DFT results

With PBEsol, we obtain for Ta3Hf5Si8 [Pmm2] a density of states N(E) averaged over approximately EF ± 0.4 eV of 0.495 states/eV per atom.

With PBEsol, we obtain for ordered AlAs₀.₈Sb₀.₂ [#119] a lowest optical phonon frequency at Γ (imaginary shown as negative) of 57.07 cm^-1.

With HSE06@PBE, we obtain for O₈Rb₃Ta [#121] a calculated energy band gap of 5.56 eV.

Calculations on the point defect S_P in ordered AlP₀.₂As₀.₈ [#160] (1-in-4 replacement) with PBE (remark: doubtful) yield a total magnetic moment per cell of 0.175 μB and a maximum atom-resolved spin moment of 0.008 μB.

With r2SCAN, we obtain for the (111) antifluorite magnesium germanide surface [#225] (11.0 Å thick layer) an ionization energy of 3.35 eV.

Calculations on the (112̄0) As₂InTi surface [#156] (4.2 Å thick layer) with PBEsol yield a workfunction of 4.87 eV.

Calculations on a two-dimensional (2D) nanosheet of GeSe₆Sn₂ [#12] (1-layer-thick film) with PET-OMat-S+D3(BJ) (machine-learned potential) yield a ΔHf of -0.20 eV atom⁻¹.

With optB88-vdW, we obtain for a two-dimensional (2D) nanosheet of PdSe₅Ta₂ [#63] (1-layer-thick film) a calculated energy band gap of 0.00 eV.

Calculations on ZnGeN2 [R3m] with PBE yield a Voigt–Reuss–Hill shear modulus of 74.43 GPa, a VRH-averaged elastic modulus E of 190.7 GPa, an elastic constant C11 of 262.6 GPa, an elastic constant C12 of 106.7 GPa and an elastic constant C13 of 70.24 GPa.

With LDA, we obtain for MgSn3O4 [Amm2] a hole conductivity effective mass (directional harmonic mean) of 0.769 m₀.

With PET-OMAD-S (machine-learned potential), we obtain for a neutral Al vacancy (site 2 of 3) in Ti3Al3Si2C4 [P3m1] (48-atom cell, from the pure elements) a defect formation enthalpy ΔHf of 4.14 eV.

In experiments on ZrO2 (Pca21), the volume is 11.28 Å³/atom (diffraction). With r2SCAN, we obtain for ZrO2 [Pca21] a mean atomic volume of 11.4 Å³/atom.

Calculations on the point defect Al_Si (site 5 of 5) in ordered TiGe₀.₂₅Si₁.₇₅ [#5] (7.14% Al substitution) with PBE yield a lattice parameter a of 8.636 angstrom, a lattice parameter b of 8.339 angstrom, a c of 4.854 angstrom, an average of the 14 shortest interatomic distances from the doping site of 2.861 angstrom and a relative change in volume per atom of 1.058 %.

When undoped InBO3 (R-3c) is measured, the band gap is 5.4 eV (powder). Calculations on a neutral B vacancy in calcite-type InBO3 [R-3c] (40-atom cell) with PBE0 (remark: doubtful) yield a calculated widest gap in the density of states around EF of 2.457 eV.

Calculations on a two-dimensional (2D) nanosheet of ordered In₀.₅Ga₀.₅Te with LDA yield a calculated widest gap in the density of states around EF of 1.191 eV and a calculated electronic gap between occupied and empty levels of 1.191 eV.

With PBEsol, we obtain for a neutral Hf vacancy (site 1 of 2) in Hf2GeSiO8 [I-4] (24-atom cell) a total magnetic moment per cell of 4 μB and a maximum atom-resolved spin moment of 0.619 μB.

As measured, Ti (hcp, P63/mmc) has a work function of 4.17 eV (298.15 K). Calculations on the (112̄0) alpha-titanium surface (10.3 Å thick layer) with r2SCAN yield a workfunction of 3.21 eV.

With PBEsol, we obtain for the (11-20) surface of GaAlAs2 [P3m1] (8.1 Å film) (remark: doubtful: it includes the strain energy of another functional's geometry) a γ_surf of 0.68 J/m².

Calculations on the (112̄0) N₂TaV surface [#187] (5.7 Å thick layer) with PBE yield a density of states N(E) averaged over approximately EF ± 0.2 eV of 0.746 states/eV per atom.

With HSE06@PBE, we obtain for the (112̄0) AlBN₂ surface [#156] (4.3 Å thick layer) a calculated Eg (direct) of 3.232 eV.

With RPBE, we obtain for the point defect Si_Ge⁰ (site 2 of 2) in CGeSi₂ [#156] (32-atom simulation cell) a density of states N(E) averaged over approximately EF ± 0.4 eV of 0.143 states/eV per atom.

Calculations on the point defect Oᵢ⁰ in δ-titanium nitride (32-atom cell, N-rich growth conditions) with RPBE (remark: doubtful: it includes the strain energy of another functional's geometry) yield a defect formation enthalpy ΔHf of 2.91 eV.

With PBE+D3(BJ), we obtain for a sheet of GeCr2SiTe6 [R3] (1 layer) a ΔHf of -0.07 eV atom⁻¹.

With PBEsol, we obtain for CrN₂Ti [#166] a density of states N(E) averaged over approximately EF ± 0.4 eV of 0.410 states/eV per atom, a spin polarisation of the electronic states near the Fermi level of -6.24 % and a maximum atom-resolved spin moment of 1.892 μB.

With PBEsol+D3(BJ), we obtain for the point defect Znᵢ⁰ in CdMgO₆Zn₄ [#25] (24-site supercell, all Δμ = 0 relative to the elemental phases) (remark: doubtful: it includes the strain energy of another functional's geometry) a defect formation enthalpy ΔHf of 2.22 eV.

With r2SCAN, we obtain for the (10-10) surface of Cs2MgCdBr6 [P-3m1] (13.1 Å film) an E_vac − E_CBM of 2.06 eV.

With PET-MAD-S 1.6+D3(BJ) (machine-learned potential), we obtain for Mg4S2TeSe [Pm] a mean atomic volume of 25.6 Å³/atom.

Calculations on MoFe2B4 [Immm] with r2SCAN yield a density of states N(E) averaged over approximately EF ± 0.2 eV of 0.398 states/eV per atom, a spin polarisation of the electronic states near the Fermi level of -45.21 % and a maximum atom-resolved spin moment of 1.162 μB.

Experiment gives unstrained CaO (NaCl type, Fm-3m) a band gap of 7.0 eV (approximate value). With HSE06, we obtain for CaO (calcium oxide) [#139] (at a (001) biaxial strain of +3%) a calculated widest gap in the density of states around EF of 5.159 eV and a calculated electronic gap between occupied and empty levels of 5.159 eV.

Calculations on the (10-10) surface of hcp Fe [P63/mmc] (12.8 Å film) with revPBE (remark: doubtful) yield a density of states N(E) averaged over approximately EF ± 0.2 eV of 1.744 states/eV per atom.

With PBE, we obtain for the point defect Fᵢ⁰ in N₃Sc₂Y [#10] (24-atom simulation cell) a calculated electronic gap between occupied and empty levels of 0.000 eV.

With PBE, we obtain for the (112̄0) Ca₂IP surface [#166] (8.6 Å thick layer) an E_vac − E_CBM of 2.40 eV.